PBE gives ZnSe(110) (10.0 Å thick film) a CBM depth below vacuum of 3.73 eV. In experiments on it, the electron affinity is 4.12 eV ((110) face, photoemission ionisation energy minus band gap).

PET-OMat-S (machine-learned potential) gives neutral V_In in ScInO₃ (space group R32) (vs. pure elements, 40 atoms/cell) a formation energy of 7.74 eV.

WC gives TiTa2Si6 (space group C222) (remark: doubtful: it includes the strain energy of another functional's geometry) an E_form of -0.60 eV/atom.

PBE predicts that CuNiCo(11-20) (space group P3m1) (6.3 Å thick film) has a surface energy σ of 2.03 J m⁻².

r2SCAN gives AlSb (space group I-4m2) a mean density of states in a window of roughly ±0.2 eV centred on E_F of 0.368 states/eV per atom and a Fermi-surface average of v_F of 12.12 10⁵ m/s.

PBE gives NbTaC₂(11-20) (space group P-6m2) (9.3 Å thick film) a mean density of states in a window of roughly ±0.2 eV centred on E_F of 0.655 states/eV per atom.

PBE gives the (100) surface of CuAl6 (space group C2/m) (5.6 Å film) a workfunction of 4.26 eV.

LDA predicts that the (110) surface of TiVSi4 (space group F222) (8.1 Å film) (remark: doubtful: it includes the strain energy of another functional's geometry) has a surface energy σ of 2.68 J m⁻².

WC predicts that KNi2Se2 (space group I4/mmm) has a calculated E_g of 0.00 eV. In the lab, it shows a band gap of 0 eV (metallic, no gap).

PBEsol gives the (11-20) surface of Cd5S3Se2 (space group R3m) (6.3 Å film) a valence band maximum below the vacuum level of 5.76 eV.

PBE0@PBE gives cubic spinel Al₂ZnS₄ a calculated largest energy gap near the Fermi level of 4.124 eV and a calculated E_gap (HOMO-LUMO) of 4.124 eV. In experiments on it, the band gap is 3.42 eV (spinel).

PBE0@PBE predicts that a 2D form of WSSe (space group R3m) (2 layers thick) has a calculated E_g of 2.22 eV. As measured, WSSe (R3m) has an optical gap of 1.77 eV (film, 1 layer, 295 K, micro-photoluminescence peak).

HSE06 gives a 2D form of W₂S₃Se (space group Cm) (2 layers thick) a calculated smallest direct gap of 2.097 eV.

PBEsol gives neutral Co_Ti in TiCoCuO₄ (space group Imma) (supercell size: 28 atoms) a M_tot per cell of 0.999 μB and a maximum local spin moment of 0.136 μB.

PET-OMat-S (machine-learned potential) predicts that LaNiZn (space group P-62m) has an E_form of -0.41 eV/atom.

PET-OMat-S (machine-learned potential) gives Ca4Sb2Se (space group P-6m2) an incompressibility of 33 GPa.